First-principles data

With optB88-vdW, we obtain for antifluorite diberyllium carbide a volume per atom of 6.7 A^3/atom. Experiment gives it a volume of 6.77 Å³/atom (diffraction).